Computed values

GeNiSi (No. 62) by PET-OMat-S (machine-learned potential) -> atomic volume 14.6 Å³ per atom
dreyerite (bismuth vanadate), biaxial ε∥ = +0.8%, (100) plane by DFT-PBEsol -> atomic volume 14.4 Å³ per atom [observed: unstrained BiVO4 (I41/amd): volume = 14.63 Å³/atom (diffraction)]
SiGeS4 (C2) by DFT-r2SCAN -> atomic volume 23.2 Å³ per atom
MoRe2Te6 (No. 12), external pressure of 6 GPa by r²SCAN+rVV10 -> atomic volume 22.5 Å³ per atom
BaSe3Y2 (No. 164), P-3m1 ordering by SevenNet-0 (machine-learned potential) -> atomic volume 28.3 Å³ per atom
Ge6Pt7Zr4 (No. 229) by PET-OMat-S (machine-learned potential) -> atomic volume 17.3 Å³ per atom
C4H6 (C2/m) by rVV10 -> atomic volume 8.8 Å³ per atom
La4Au3Cu (Pmm2) by DFT-r2SCAN -> atomic volume 27.1 Å³ per atom
HfMnIrSn (F-43m) by DFT-r2SCAN -> atomic volume 16.0 Å³ per atom
CCrHfN (No. 119) by DFT-PBEsol (remark: doubtful: it relaxed to a cell whose proportions differ from the given one's by over 8%) -> atomic volume 10.3 Å³ per atom
PtS8SnTi2 (No. 156) by r²SCAN+rVV10 -> atomic volume 20.3 Å³ per atom
AsLaSb (No. 129) by SevenNet-0 (machine-learned potential) -> atomic volume 27.7 Å³ per atom
Ba2InSn (No. 8), -1.5% axial strain in the [100] direction by DFT-r2SCAN -> atomic volume 46.8 Å³ per atom
SSe7Sn3Ta (No. 156), biaxial ε∥ = -0.5%, (0001) plane by rVV10 -> atomic volume 25.5 Å³ per atom
Cr2MoN4Ti (No. 25), external pressure of 4.5 GPa by DFT-PBEsol -> atomic volume 8.8 Å³ per atom
Cd2Zr (No. 141), biaxial ε∥ = -1.5%, (001) plane by PET-OMAD-S (machine-learned potential) -> atomic volume 20.4 Å³ per atom
Cs2BaSn2Te4 (C2/m) by DFT-r2SCAN -> atomic volume 43.2 Å³ per atom
Pb2GeMgTe4 (Cmmm) by DFT-r2SCAN -> atomic volume 31.2 Å³ per atom
ordered Mg0.5Cd0.25Zn0.25Se (No. 8) by DFT-PBEsol -> atomic volume 25.6 Å³ per atom
InRuNi2C (P4/mmm) by DFT-r2SCAN -> atomic volume 12.1 Å³ per atom
Co6NbTi5 (No. 65) by DFT-PBEsol -> atomic volume 12.9 Å³ per atom
NbNi2Al3 (P4/mmm) by PET-OMat-S (machine-learned potential) -> atomic volume 13.6 Å³ per atom
ordered GaTe0.5Se0.5 (No. 186) by r²SCAN+D3(BJ) -> atomic volume 27.4 Å³ per atom
AgCs2F6Na (No. 225) by DFT-r2SCAN -> atomic volume 17.2 Å³ per atom
Au5In2Sn2 (P-3m1), at 2 GPa by PBEsol+D3(BJ) -> atomic volume 19.9 Å³ per atom
α-uranium by MACE-MPA-0 (machine-learned potential) -> atomic volume 19.6 Å³ per atom [observed: volume = 20.75 Å³/atom (diffraction)]
Ba3NbFe2S9 (P-3m1), at 2 GPa by DFT-r2SCAN -> atomic volume 21.6 Å³ per atom
MoP2V (No. 194) by DFT-PBEsol -> atomic volume 13.5 Å³ per atom
TaNb3N4 (P21/m) by SevenNet-l3i5 (machine-learned potential) -> atomic volume 11.1 Å³ per atom
Co5FeTi6 (No. 71) by DFT-PBEsol -> atomic volume 12.7 Å³ per atom
CoIrSi4 (No. 123) by LAK -> atomic volume 13.9 Å³ per atom
Ga4Nb3Ti (No. 25), biaxial ε∥ = +2%, (001) plane by DFT-r2SCAN -> atomic volume 16.8 Å³ per atom